Computed values

formula  space group  case  method  result  experiment
Cu2Y2O5  P21/m  -  r2SCAN+U  volume 13.8 Å³ per atom  Cu2Y2O5 (Pna21): volume = 13.05 Å³/atom (diffraction)
Ga2MgSiAs4  I-42m  -  DFT-HSE06  theoretical band gap 1.61 eV  -
V3NiSb5  P21  -  r2SCAN+rVV10  largest atomic moment 2.12 μB; magnetisation 0.00 T; size of the spin polarisation at Fermi level 0.00 %; lead of parallel spins over the best other order -192 meV per magnetic atom  -
SrMnO2  Cmc21  -  DFT-r2SCAN  net magnetic moment 0.00 μB per atom  -
Al12V3Ta  P42/mnm  -  DFT-PBEsol  volume 14.7 Å³ per atom  -
Ba2CaRuSb3  P-1  -  DFT-r2SCAN  density 5.62 g/cm³; energy above competing phases 98 meV/atom; cohesive energy 3.80 eV/atom; states at Fermi level 0.17 per eV per atom  -
Cu3O4  Fm-3m  double counting: following, bands: pbesol, kelvin: 600  PBEsol+DMFT at 600 K  magnetic ions' share of the states at the poorer edge of the gap by DMFT, taken as 0 if there is no gap or a wide band sets it 0.00 %  -
MoWBeZnN4  P3m1  -  the RPA on formation and cohesion (on r2SCAN's orbitals)  formation energy by the RPA -0.56 eV per atom; cohesive energy by the RPA 5.33 eV per atom  -